DFT results

PET-OMat-S (machine-learned potential) gives AuCuSb (F-43m, no. 216) an elastic stiffness coefficient c11 of 75.20 GPa, an elastic stiffness coefficient c12 of 88.92 GPa and an elastic stiffness coefficient c44 of -6.95 GPa.
SevenNet-0 (machine-learned potential) predicts that GeLaPRu2 (I4mm, no. 107) (-1% biaxial strain in the (001) plane) has a lowest Γ-point phonon frequency excluding acoustic modes (imaginary reported as negative) of 64.47 cm⁻¹.
DFT (PBEsol) gives NiPd4 (Fmmm, no. 69) a D(E) averaged from about 0.4 eV below to about 0.4 eV above EF of 1.548 states/eV per atom, a spin polarisation of the electronic states near the Fermi level of -30.22 % and a largest local magnetic moment (spin contribution) of 0.921 Bohr magnetons.
G0W0+BSE gives BeCdS4Zn2 (P-42m, no. 111) an index of refraction at 589 nm (excitons included) of 2.480.
DFT (PBEsol) predicts that LaSc5O9 (Cm) (-0.8% uniaxial strain along [010]) has an atomic volume of 12 Å3/atom.
HSE06+D3(BJ) gives AsF6O2P (P-1, no. 2) (at 8 GPa) a lowest Γ-point phonon frequency excluding acoustic modes (imaginary reported as negative) of 64.24 cm⁻¹.
PET-MAD-S 1.6 (machine-learned potential) gives Au2HfTi (P4mm, no. 99) (-0.75% biaxial strain in the (001) plane) an atomic volume of 18 Å3/atom.
DFT (r2SCAN) gives Cl6Li2RbY (R-3, no. 148) (at 4 GPa) a volume change of -15.44 %.
MS0 predicts that F4In2Sn (I4/mmm, no. 139) has an electron effective mass of 0.31 m_e.
DFT (PBEsol) gives MoW3 (P4/nmm, no. 129) (on the lattice of Ta3Mo) a resistivity ρ at 300 K of 8 micro-ohm cm.
vdW-DF-C09 gives Al4In3Sb7 (R3m, no. 160) (remark: doubtful: it includes the strain energy of another functional's geometry) an E_f of -0.1 eV per atom.
MS-B86bl gives N2NiPtSr4Zn2 (I4/mmm, no. 139) a computed E_gap of 0.0 eV.
Experimentally, Ga0.25Al0.75As (alloy, F-43m) has a band gap of 2.0 eV (300 K, indirect, Schottky barrier photoresponse). HSE06@PBE gives Al3As4Ga (I-42m, no. 121) a computed E_gap of 2.1 eV.
rVV10 predicts that B2Ni2Ta (I4/mmm, no. 139) has an E_f of -0.5 eV per atom.
DFT (PBEsol) gives Au4Se4Br3F (P1) an E_f of -0.3 eV per atom.
DFT (PBEsol) predicts that O4SbY (Cmmm, no. 65) (remark: doubtful) has an orientationally averaged electronic relative permittivity εr,∞ of 4.274 and a directionally averaged long-wavelength refractive index of 2.067.
DFT (LDA) predicts that As2P2SiSnZn2 (P1, no. 1) (remark: doubtful: it includes the strain energy of another functional's geometry) has an E_f of -0.2 eV per atom.
WC predicts that Cd2Se3TeZn2 (Pm, no. 6) has a directionally averaged hole effective mass (harmonic mean) of 0.167 m_e.
DFT (LDA) predicts that Au2BrClSe2 (P1, no. 1) (remark: doubtful: it includes the strain energy of another functional's geometry) has a formation energy referenced to the P-1 phases of AuSeCl and AuSeBr of 0.233 meV atom⁻¹.
Experimentally, SiC (3C (zinc blende), F-43m) has a highest zone-centre phonon of 797.5 cm⁻¹ (292 K, FTIR reflectance). rev-vdW-DF2 gives carborundum (P-6m2, no. 187) (remark: without LO-TO splitting) a top zone-centre optical mode of 999 cm⁻¹.
N12 gives BaNiIn (P63/mmc) an atomic volume of 28 Å3/atom.
GW (G0W0 from HSE06) gives Br3K2Rb (P-3m1, no. 164) (on the lattice of RbK2I3) a computed E_gap of 7.1 eV.
B3LYP predicts that F2O6P2Zr (P-3m1, no. 164) has a computed E_gap of 6.3 eV.
r2SCAN+SOC gives Pd3PtAg2Ga2 (I4mm) a computed E_gap of 0.0 eV.